At the DFT-HSE06 level, GaZnLiO3 (No. 36) shows a calculated band gap of 3.87 eV.

At the DFT-r2SCAN level, KAcNb2O6 (P4/mmm) shows a calculated band gap of 0.00 eV.

At the DD-r2SCANH with spin-orbit coupling level, Pb3CN2S2 (No. 12) shows a calculated band gap of 2.09 eV.

According to GW (G0W0@r2SCAN), OsBaNa2H6 (No. 216) has a calculated band gap of 3.55 eV.

At the DFT-HSE06 level, cubic AlLiK2F6 shows a calculated band gap of 10.22 eV.

At the GW (G0W0@r2SCAN) level, rhombohedral perovskite cesium germanium chloride shows a calculated band gap of 3.38 eV.

At the HSE06 with spin-orbit coupling level, rock-salt strontium polonide shows a calculated band gap of 1.37 eV.

According to GW (G0W0@r2SCAN), cubic perovskite rubidium calcium hydride (start: r²SCAN) has a calculated band gap of 6.22 eV.

According to r2SCAN+rVV10, Mo3Ba2Sb3 (No. 187) has a calculated band gap of 0.00 eV.

At the vdW-DF-cx level, SnMgBaS4 (No. 82) shows a calculated band gap of 2.54 eV.

At the r2SCAN+rVV10 level, SCl2Br2 (No. 13) shows a calculated band gap of 1.25 eV.

At the DFT-PBE level, RbScBrCl2 (Cmcm) shows a calculated band gap of 0.00 eV.

According to DD-r2SCANH, anatase titanium dioxide (No. 141) has a calculated band gap of 3.94 eV. Measurements on TiO2 (I41/amd) find a band gap of 3.2 eV (anatase).

According to DFT-HSE06, molybdenite (molybdenum disulfide) (No. 194) has a calculated band gap of 1.41 eV.

At the DFT-r2SCAN level, SnWO4 (tin tungstate) (No. 40) shows a calculated band gap of 1.31 eV. Experiment gives SnWO4 (β, cubic, P213) a band gap of 2.6 eV.

According to DFT-HSE06, GaCr2Y (No. 225) has a calculated band gap of 0.95 eV.

At the DFT-r2SCAN level, BiPdLa (No. 186) shows a calculated band gap of 0.00 eV. When BiPdLa (F-43m) is measured, the band gap is 0.05 eV (polycrystal, thermal activation of resistivity above room temperature).

At the GW (G0W0@r2SCAN) level, LuNaGe (No. 216) shows a calculated band gap of 1.26 eV.

At the DFT-r2SCAN level, Th2Zn (I4/mcm) shows a calculated band gap of 0.00 eV.

At the DFT-HSE06 level, PON (phosphorus oxynitride) (No. 19) shows a calculated band gap of 6.03 eV.

At the DFT-HSE06 level, cotunnite-type CaCl2 (Pnma) shows a calculated band gap of 6.56 eV. When CaCl2 (Pnnm) is measured, the band gap is 10.5 eV (single crystal, XPS and quantum yield).

At the DFT-HSE06 level, MgLiBr3 (No. 148) shows a calculated band gap of 5.60 eV.

According to rev-vdW-DF2, Li2BH4Cl (No. 88) has a calculated band gap of 6.17 eV.

According to GW (G0W0@r2SCAN), InScRb2F6 (No. 225) (start: r²SCAN) has a calculated band gap of 6.49 eV.